Simulation summary

| Compound | Space group | System | experimental value | Theory | Remark | Ionization energy [eV] |
|---|---|---|---|---|---|---|
| In₂NAs (112̄0) surface | P3m1 | 3.9 Å thick film | - | GGA-PBEsol | - | 5.2 |
| In₂AsSb (112̄0) surface | P3m1 | 9.0 Å thick film | - | HSE | - | 5.3 |
| In₂Ga₃As₅ (100) surface | C2 | 18.5 Å thick film | - | PBE0@PBE | - | 5.4 |
| Al₂Ge₂O₇ (001) surface | C2/c | 9.1 Å thick film | - | r2SCAN+rVV10 | - | 8.4 |
| CdO (cadmium monoxide) | F4̄3m | (110)-oriented surface, 10.8 Å thick film | - | PBE+SOC | - | 5.4 |
| SnGeSe₂ (110) surface | Cmc2₁ | 12.5 Å thick film | - | SCAN | - | 4.9 |
| CsRbCl2 | P-3m1 | (10-10) surface, 12.0 Å film | - | GGA-PBE | - | 6.2 |
| double perovskite barium yttrium tantalate (110) surface | Fm3̄m | 6.0 Å thick film | - | GGA-PBE | - | 5.0 |
| SrSnS2 | P21/c | (010) surface, 11.7 Å film | - | GGA-PBEsol | - | 3.8 |
| 1T-stannic selenide | - | nanosheet, 5 layers thick | - | PBE0@PBE | - | 6.6 |
| Cd₃Zn₃TeS₂Se₃ (101̄0) surface | P31m | 12.6 Å thick film | - | GGA-PBE | - | 5.7 |
| TiGe₂O₆ (001) surface | C2 | 5.9 Å thick film | - | GGA-PBE | - | 7.8 |
| zinc-blende HgSe | F-43m | (110) surface, 13.1 Å film | HgSe (F-43m): ionisation energy 5.8 eV (photoelectric threshold) | WC | - | 5.3 |
| GaSe (gallium monoselenide) | - | nanosheet | - | GGA-PBEsol | - | 5.9 |
| In₂AlGaSe₄ | - | nanosheet | - | r²SCAN | - | 5.6 |
| Cu₂InGaO₄ (112̄0) surface | P3̄m1 | 7.8 Å thick film | - | GGA-PBEsol | - | 4.7 |
| Ta2O5 | Cmmm | (010) surface, 13.0 Å film | - | GGA-PBE | - | 5.5 |
| BiSbSe₂Te | - | nanosheet | - | GGA-PBEsol | - | 5.7 |
| TiSn₂S₄Se₂ | Cm | nanosheet, 1-layer | - | r2SCAN+rVV10 | doubtful | 6.4 |
| orthorhombic tridymite (SiO2) | C2221 | (110) surface, 13.2 Å film | SiO2 (amorphous): ionisation energy 9.4 eV | HSE06@PBE | - | 7.9 |
| Ge₂SSe | Pm | nanosheet, 1-layer | Ge2SSe (alloy, Pnma): ionisation energy 5.6 eV (XPS) | HSE06@PBE | - | 4.8 |
| SnGe (010) surface | P2₁/m | H-terminated 6.6 Å slab | - | r²SCAN | - | 4.8 |
| InGaPSb | R3m | (11-20) surface, 8.5 Å film | - | GGA-PBEsol | - | 4.9 |
| Sc5AlN6 | C2/m | (100) surface, 20.1 Å film | - | GGA-PBE | - | 3.4 |